PET-OMat-S (machine-learned potential) predicts that Cs2KLaCl6 (Fm-3m) has a volume per atom of 39.2 Å^3/atom.

hybrid DFT (HSE06) predicts that Cs2Na2HgAs2 (R-3m) has a volume per atom of 39.0 Å^3/atom.

N12 predicts that In3PAs2 (Pmm2) has a volume per atom of 27.0 Å^3/atom.

BLYP gives Ca3InAsO3 (P6_3/mmc) a volume per atom of 24.1 Å^3/atom.

DFT-PBEsol predicts that ordered InP0.5As0.25Sb0.25 (P3m1) (under 1 GPa) has a volume per atom of 27.8 Å^3/atom.

DFT-PBEsol predicts that Rb2AuBr3Cl (Amm2) has a volume per atom of 35.2 Å^3/atom.

DFT-PBEsol predicts that Cs2K2GaI5 (C2) has a volume per atom of 46.7 Å^3/atom.

optB88-vdW predicts that Cu2P (Fm-3m) has a volume per atom of 14.2 Å^3/atom.

DFT (r2SCAN) predicts that PtTe2 (P-3m1) (+0.5% uniaxial strain along [11-20]) has a volume per atom of 26.1 Å^3/atom. Measurements on unstrained PtTe2 (P-3m1) find a volume of 24.43 Å³/atom (diffraction).

SevenNet-0 (machine-learned potential) predicts that MnPt5 (Cmmm) has a volume per atom of 15.3 Å^3/atom.

DFT (r2SCAN) predicts that BaAu2GaGe (I-4m2) (-1.5% biaxial strain in the (110) plane) has a volume per atom of 23.0 Å^3/atom.

DFT-PBEsol gives ordered CuAl0.5Ga0.5I4 (C2) a volume per atom of 35.5 Å^3/atom.

DFT (LDA) predicts that GeSb2Se2Te2 (R-3m) has a volume per atom of 26.1 Å^3/atom.

Hartree-Fock predicts that Sr2Ag2AsPO8 (Amm2) has a volume per atom of 15.5 Å^3/atom.

DFT (r2SCAN) gives RbTlAu2Te2 (C2/m) a volume per atom of 32.0 Å^3/atom.

SevenNet-l3i5 (machine-learned potential) gives Co2NiGe2 (R3m) (+0.8% uniaxial strain along [11-20]) a volume per atom of 12.1 Å^3/atom.